Formula  Symmetry  Case  Theory  Remark  Result  experimental value
NbPt$_{2}$SSe$_{5}$  P3m1, No. 156  P = 3 GPa  GFN1-xTB (tight binding)  -  electronic density of states near the Fermi level (within about 0.2 eV) 1.066 states/eV per atom  -
BaRh$_{2}$B$_{2}$  I4/mmm, No. 139  -  WC  -  electronic density of states near the Fermi level (within about 0.2 eV) 0.253 states/eV per atom  -
VPt$_{3}$  I4/mmm, No. 139  lattice fixed to that of VRu$_{3}$  PBEsol  -  electronic density of states near the Fermi level (within about 0.2 eV) 0.930 states/eV per atom; mean Fermi speed 3.129 10⁵ m/s  -
Fe$_{2}$CuAlC  P4/mmm, No. 123  -  PBEsol  -  electronic density of states near the Fermi level (within about 0.2 eV) 0.870 states/eV per atom; degree of spin polarisation around E$_{F}$ -64.72 %; max. atomic spin moment m$_{s}$ 0.562 Bohr magnetons; magnetocrystalline anisotropy energy E$_{MCA}$ (positive favors an easy axis) 0.017 meV atom⁻¹; magnetocrystalline anisotropy energy density (positive for an easy axis) 0.259 MJ/m³; orbital magnetic moment of the most magnetic element 0.016 Bohr magnetons  -
Ca2Zn7Al  P-4m2  -  HSE06  -  electronic density of states near the Fermi level (within about 0.2 eV) 0.399 states/eV per atom  -
WIr$_{2}$Co  Amm2, No. 38  -  r²SCAN  -  electronic density of states near the Fermi level (within about 0.2 eV) 0.451 states/eV per atom; degree of spin polarisation around E$_{F}$ 16.44 %; max. atomic spin moment m$_{s}$ 1.505 Bohr magnetons; relative energy vs. the Cmcm polymorph -31.55 meV atom⁻¹  -
Hf2Co2Ag  P4/mbm  -  LDA (VWN)  -  electronic density of states near the Fermi level (within about 0.2 eV) 0.778 states/eV per atom  -
barium hafnium niobium oxide Ba2HfNbO6  Fm-3m  biaxial ε∥ = +2%, (111) plane  PBEsol  -  electronic density of states near the Fermi level (within about 0.2 eV) 0.227 states/eV per atom; total energy per atom referenced to zero strain 10.03 meV atom⁻¹; average in-plane normal stress (+ tensile, − compressive) 5.888 GPa  -
SrPtCd$_{6}$  P4/mmm, No. 123  -  OFR2  -  electronic density of states near the Fermi level (within about 0.2 eV) 0.496 states/eV per atom  -
La$_{2}$Ir$_{3}$CuIn$_{4}$  P$\bar{4}$m2, No. 115  -  optPBE-vdW  -  electronic density of states near the Fermi level (within about 0.2 eV) 0.667 states/eV per atom  -
Sr$_{2}$CdPd$_{4}$Sb$_{3}$  P$\bar{4}$m2, No. 115  -  revTPSS  doubtful  electronic density of states near the Fermi level (within about 0.2 eV) 0.418 states/eV per atom  -
Sn$_{2}$ZrSe$_{4}$Te$_{2}$  P$\bar{3}$m1, No. 164  -  LDA  -  electronic density of states near the Fermi level (within about 0.2 eV) 0.256 states/eV per atom  -
VMo$_{7}$  P4/mmm, No. 123  -  SCAN  -  electronic density of states near the Fermi level (within about 0.2 eV) 0.513 states/eV per atom  -
Ca$_{2}$LaPt$_{2}$PdPb$_{3}$  Amm2, No. 38  -  r²SCAN  -  electronic density of states near the Fermi level (within about 0.2 eV) 0.537 states/eV per atom  -
Ba$_{2}$RuCdO$_{6}$  Fm$\bar{3}$m, No. 225  -  LAK  -  electronic density of states near the Fermi level (within about 0.2 eV) 0.542 states/eV per atom; degree of spin polarisation around E$_{F}$ 100 %; max. atomic spin moment m$_{s}$ 1.553 Bohr magnetons  -
Ca$_{2}$In$_{6}$Cd  P$\bar{3}$m1, No. 164  lattice fixed to that of Sr$_{2}$In$_{6}$Cd  PBEsol+SOC  -  electronic density of states near the Fermi level (within about 0.2 eV) 0.416 states/eV per atom  -
L21 Co$_{2}$FeSi  -  +3% axial strain in the [111] direction  PBEsol  -  electronic density of states near the Fermi level (within about 0.2 eV) 1.228 states/eV per atom; mean Fermi speed 2.081 10⁵ m/s; degree of spin polarisation around E$_{F}$ -69.96 %; max. atomic spin moment m$_{s}$ 2.695 Bohr magnetons; magnetocrystalline anisotropy energy E$_{MCA}$ (positive favors an easy axis) 0.037 meV atom⁻¹; magnetocrystalline anisotropy energy density (positive for an easy axis) 0.542 MJ/m³  unstrained Co2FeSi (L2_1 full Heusler, Fm-3m): ordered moment 2.6 μB (for Fe, 300 K, XMCD at L2)
Ba2Pd4Sn3Bi  P-4m2  -  HISS  -  electronic density of states near the Fermi level (within about 0.2 eV) 0.485 states/eV per atom  -
Ti$_{3}$Pb  Pm$\bar{3}$m, No. 221  -  v2-sregTM  -  electronic density of states near the Fermi level (within about 0.2 eV) 1.474 states/eV per atom; mean Fermi speed 1.828 10⁵ m/s  -
ScAgNiGa  P6$_{3}$mc, No. 186  -  HSEsol  -  electronic density of states near the Fermi level (within about 0.2 eV) 0.367 states/eV per atom  -
Cu$_{2}$GeS$_{3}$ (copper germanium sulfide)  Imm2, No. 44  +1% (001) biaxial strain  r²SCAN  -  electronic density of states near the Fermi level (within about 0.2 eV) 0.070 states/eV per atom  -
Ta3Sb4  I4/mmm  -  MS2  -  electronic density of states near the Fermi level (within about 0.2 eV) 0.438 states/eV per atom  -
SrLi$_{4}$Ge$_{3}$  P4/mmm, No. 123  -  r²SCAN+D3(BJ)  -  electronic density of states near the Fermi level (within about 0.2 eV) 0.430 states/eV per atom  -
Ti$_{5}$Si  Cmmm, No. 65  -  PBEsol  doubtful: it relaxed to a cell whose proportions differ from the given one's by over 8%  electronic density of states near the Fermi level (within about 0.2 eV) 1.343 states/eV per atom  -